DFT results

formula	space group	system	method	remark	result	experiment
ordered PtSe0.5S0.5Te	-	sheet	DFT (PBEsol)	doubtful	hole effective mass (harmonic mean over directions) 1.250 m₀	-
sinoite (Si2N2O)	-	-	PW91	doubtful: it includes the strain energy of another functional's geometry	E_form -1.67 eV per atom	formation enthalpy -888 kJ/mol (powder, 298.15 K, Knudsen-cell mass spectrometry)
Bi1 O2 Y2	No. 139	ε_biaxial = -0.75%, strain plane (001) in the ordered-cell basis	r2SCAN meta-GGA	-	average DOS within approximately ±0.4 eV of the Fermi level 0.113 states/eV per atom	-
Ni4GeSi3	Pm	neutral Si-on-Ge antisite, 32-atom cell, from the pure elements	DFT (PBEsol)	doubtful: it includes the strain energy of another functional's geometry	E_form -0.37 eV	-
ordered GeS0.5Se0.5	-	neutral Se vacancy defect in a sheet, 32 atoms per supercell, pure elements as reference	DFT (PBEsol)	doubtful	E_form 2.01 eV	-
Li3Cl2I	I4/mmm	-	PBE0@PBE	-	theoretical direct band gap 6.705 eV	-
Cl1 Cs1	-	(110) film, t ≈ 14 Å, outermost Cl atoms replaced with F	DFT-LDA	doubtful	theoretical direct band gap 4.307 eV	-
Ag1 In1 S2(11-20) surface	No. 166	7.6 Å thin film	DFT (PBE)	-	average nearest-neighbour interatomic distance 2.369 Å; distance between the top and bottom atomic planes of the slab 9.950 Å; smallest interatomic separation 2.331 Å	-
PdAuSn8	C222	-	r2SCAN meta-GGA	-	E_form -0.06 eV per atom	-
4H-SiC	-	-	PW91	doubtful: it includes the strain energy of another functional's geometry	E_form -0.28 eV per atom	formation enthalpy -66.6 kJ/mol (4H)
ordered In0.25Ga0.5Al0.25P(0 1 0) surface	No. 8	3.9 Å thin film	PET-OMat-S (machine-learned potential)	-	specific surface energy 0.53 J/m^2	-
As1 B2 Sb1(11-20) surface	No. 160	8.9 Å thin film	rSCAN	-	electron affinity 4.64 eV	-
NaCl-type AgCl	-	-	DFT (PBEsol)	-	cell volume per atom 20.2 Å³/atom	volume 21.33 Å³/atom (diffraction)
ordered InP0.5As0.5	No. 166	substitutional Si impurity at the As site, 25% Si doping	r2SCAN+D3(BJ)	-	average DOS within approximately ±0.4 eV of the Fermi level 0.424 states/eV per atom	-
3R graphite (C)	-	sheet, N = 2 layers	DFT (PBEsol)	doubtful: it includes the strain energy of another functional's geometry	cleaving energy 0.02 J/m^2	-
B3P2Sb	P3m1	(11-20) surface, 6.8 Å film	DFT (PBE)	-	electron affinity 4.79 eV	-